BiPbIrHf6 (space group P-6)
functional: r2SCAN
crystal density: 14.20 g/cm3
decomposition energy (negative if stable): -20 meV per atom
crystal binding energy relative to isolated atoms: 6.00 eV atom⁻¹
N(EF): 0.58 per eV per atom

Ni3Fe4H3 (space group R3)
functional: r2SCAN
volume: 8.5 Å³ per atom

MnLiP (space group P4/nmm)
functional: r²SCAN linear response
width of the magnon spectrum calculated by linear response: 199 meV
θCW (linear response): -922 K
spin-wave velocity (linear response): 45.2 km/s

stannite-type InZn2CuS4
functional: r2SCAN
formation energy: -0.81 eV atom⁻¹

AlLiSiS4 (space group I222)
functional: HSEsol
net magnetization: 0.00 Bohr magnetons per atom

PbFCl-type CaHBr
functional: PBE
volume: 22.2 Å³ per atom
measured: volume 19.62 Å³/atom (diffraction)

SnCs4Te2Se (space group Cm)
functional: the RPA on the volume (on PBEsol's orbitals)
V0 (RPA): 49.34 Å³ per atom

ZnAg2Zr (space group Fm-3m)
functional: PBE
volume: 18.1 Å³ per atom

BeLi2Se2 (space group P-4m2)
functional: HSE06
volume: 17.0 Å³ per atom

CrAs2O7 (space group P-1)
functional: r²SCAN+U
volume: 13.3 Å³ per atom

Janus PtSeS
functional: vdW-DF3-opt2
formation energy: -0.39 eV atom⁻¹

SrEu3O4 (space group Pm-3m)
functional: r2SCAN
formation energy: -3.00 eV atom⁻¹

NiRe2W (space group Cmcm)
functional: r2SCAN
crystal density: 18.34 g/cm3
decomposition energy (negative if stable): 72 meV per atom
crystal binding energy relative to isolated atoms: 6.94 eV atom⁻¹
N(EF): 0.75 per eV per atom

TiNi2Na2O5 (space group Cm)
functional: r²SCAN+U
crystal density: 4.76 g/cm3
decomposition energy (negative if stable): 74 meV per atom

Cr2SbO6 (space group P4_2/mnm)
functional: r2SCAN
net magnetization: 0.56 Bohr magnetons per atom

RhMgLiCl6 (space group R3), element: Li
functional: r2SCAN
energy above hull after full Li removal: 47 meV per atom

Sr2BaAs2 (space group Pnma)
functional: r2SCAN
volume: 38.8 Å³ per atom

NbTa2B6 (space group P6/mmm)
functional: r2SCAN
volume: 9.2 Å³ per atom

orpiment (As2S3) (space group P21/c)
functional: HSE06
calculated band gap: 2.72 eV
measured: band gap 2.6 eV (monoclinic)

FeK2F4 (space group I4/mmm)
functional: r²SCAN+rVV10
maximum atomic magnetic moment μ_max: 3.38 Bohr magnetons
μ0M: 0.00 T
energy advantage of parallel spin alignment over the best alternative arrangement: -50 meV per magnetic atom

Co3Mn3MgP4 (space group P-6m2)
functional: PBE
calculated band gap: 0.00 eV

Ni3TeO6 (space group P1)
functional: r²SCAN+U
remark: the magnetic order is undecided
maximum atomic magnetic moment μ_max: 1.71 Bohr magnetons
μ0M: 0.00 T
energy advantage of parallel spin alignment over the best alternative arrangement: -7 meV per magnetic atom
measured: Ni3TeO6 (R3): ordered moment 1.93 μB (for Ni, taken as equal on the three Ni sites, at 1.5 K, by neutron diffraction, on a powder)

RhYSi (space group Pnma)
functional: r2SCAN
net magnetization: 0.00 Bohr magnetons per atom

PaErO4 (space group P4/mmm)
functional: r2SCAN
remark: 4f levels left out
calculated band gap: 2.86 eV